{"compound": "LiZrIn6", "space_group": "P4/mmm", "method": "PBEsol", "remark": "without LO-TO splitting", "highest-frequency Γ mode without LO–TO splitting [cm⁻¹]": 212}
{"compound": "zircon-type LuVO4", "space_group": "I41/amd", "system": "+2.4% biaxial strain in the (001) plane, other dimensions held", "method": "SevenNet-0+D3(BJ) (machine-learned potential)", "remark": "without LO-TO splitting", "highest-frequency Γ mode without LO–TO splitting [cm⁻¹]": 853, "experiment": "unstrained LuVO4 (I41/amd): highest zone-centre phonon = 901 cm⁻¹ (Raman)"}
{"compound": "TiNiCuIn", "space_group": "F-43m", "method": "PBEsol", "remark": "without LO-TO splitting", "highest-frequency Γ mode without LO–TO splitting [cm⁻¹]": 225}
{"compound": "Li3Ga", "space_group": "Fm-3m", "system": "-3.6% biaxial strain in the (110) plane, other dimensions held", "method": "HSEsol", "remark": "without LO-TO splitting", "highest-frequency Γ mode without LO–TO splitting [cm⁻¹]": 442}
{"compound": "RbZnP", "space_group": "P6_3/mmc", "method": "HSE06", "remark": "without LO-TO splitting", "highest-frequency Γ mode without LO–TO splitting [cm⁻¹]": 312}
{"compound": "Y3Sc2GaN6", "space_group": "C2/m", "method": "MACE-MPA-0 (machine-learned potential)", "remark": "without LO-TO splitting", "highest-frequency Γ mode without LO–TO splitting [cm⁻¹]": 580}
{"compound": "Rb2Ag2SeTe", "space_group": "P-6m2", "method": "LDA", "remark": "without LO-TO splitting", "highest-frequency Γ mode without LO–TO splitting [cm⁻¹]": 177}
{"compound": "TlCoCl3", "space_group": "P6_3/mmc", "system": "biaxial ε_∥ = -0.8%, (10-10) plane", "method": "PET-OMat-S (machine-learned potential)", "remark": "without LO-TO splitting", "highest-frequency Γ mode without LO–TO splitting [cm⁻¹]": 255}
{"compound": "HfTiN2O", "space_group": "I4mm", "method": "SevenNet-0 (machine-learned potential)", "remark": "without LO-TO splitting", "highest-frequency Γ mode without LO–TO splitting [cm⁻¹]": 707}
{"compound": "VAu4", "space_group": "I4/mmm", "method": "MACE-MPA-0 (machine-learned potential)", "remark": "without LO-TO splitting", "highest-frequency Γ mode without LO–TO splitting [cm⁻¹]": 206}
{"compound": "LiCu2Si", "space_group": "Fm-3m", "system": "at 10 GPa", "method": "LDA", "remark": "without LO-TO splitting", "highest-frequency Γ mode without LO–TO splitting [cm⁻¹]": 501}
{"compound": "Ti4PdAu", "space_group": "Cmmm", "method": "EAM (force field)", "remark": "doubtful: it relaxed to a cell whose proportions differ from the given one's by over 8%; without LO-TO splitting", "highest-frequency Γ mode without LO–TO splitting [cm⁻¹]": 267}
{"compound": "RbLiTeCl6", "space_group": "P312", "method": "PBEsol", "remark": "without LO-TO splitting", "highest-frequency Γ mode without LO–TO splitting [cm⁻¹]": 304}
{"compound": "HfTaSi2O7", "space_group": "C2", "method": "PBEsol", "remark": "without LO-TO splitting", "highest-frequency Γ mode without LO–TO splitting [cm⁻¹]": 1144}
{"compound": "AgCu2SbO4", "space_group": "I-42m", "method": "SevenNet-l3i5 (machine-learned potential)", "remark": "doubtful: it relaxed to a cell whose proportions differ from the given one's by over 8%; without LO-TO splitting", "highest-frequency Γ mode without LO–TO splitting [cm⁻¹]": 521}
{"compound": "SnSi3", "space_group": "Pmmn", "system": "ε_biax = -2.25% in the (010) plane, all other strains zero", "method": "GFN1-xTB (tight binding)", "remark": "without LO-TO splitting", "highest-frequency Γ mode without LO–TO splitting [cm⁻¹]": 527}
{"compound": "BaAg2AlS4", "space_group": "I222", "method": "PET-OMAD-S (machine-learned potential)", "remark": "without LO-TO splitting", "highest-frequency Γ mode without LO–TO splitting [cm⁻¹]": 424}
{"compound": "3R-AgGaO2", "system": "+3% [11-20]/[0001] shear strain", "method": "r²SCAN", "remark": "without LO-TO splitting", "highest-frequency Γ mode without LO–TO splitting [cm⁻¹]": 670, "experiment": "unstrained AgGaO2 (3-layer polytype, R-3m): highest zone-centre phonon = 674 cm⁻¹ (powder, Raman)"}
{"compound": "GeSi4C4Sn", "space_group": "I-4", "system": "+0.75% [001] uniaxial strain", "method": "r²SCAN", "remark": "without LO-TO splitting", "highest-frequency Γ mode without LO–TO splitting [cm⁻¹]": 760}
{"compound": "GaAs", "system": "+2.25% [110]/[001] shear strain", "method": "GFN1-xTB (tight binding)", "remark": "without LO-TO splitting", "highest-frequency Γ mode without LO–TO splitting [cm⁻¹]": 217, "experiment": "unstrained GaAs (F-43m): highest zone-centre phonon = 268.2 cm⁻¹ (far-infrared ellipsometry)"}
{"compound": "Zr5Co", "space_group": "P4/mmm", "method": "r²SCAN", "remark": "without LO-TO splitting", "highest-frequency Γ mode without LO–TO splitting [cm⁻¹]": 206}
{"compound": "B2 MnPd", "system": "biaxial ε_∥ = -2.4%, (001) plane", "method": "HSE06", "remark": "not the ground state; without LO-TO splitting", "highest-frequency Γ mode without LO–TO splitting [cm⁻¹]": 203}
{"compound": "La2Rh", "space_group": "R-3m", "method": "PBEsol", "remark": "doubtful: it relaxed to a cell whose proportions differ from the given one's by over 8%; without LO-TO splitting", "highest-frequency Γ mode without LO–TO splitting [cm⁻¹]": 134}
{"compound": "L12 NbRh3", "system": "biaxial ε_∥ = +1.5%, (110) plane", "method": "HSE12", "remark": "without LO-TO splitting", "highest-frequency Γ mode without LO–TO splitting [cm⁻¹]": 245}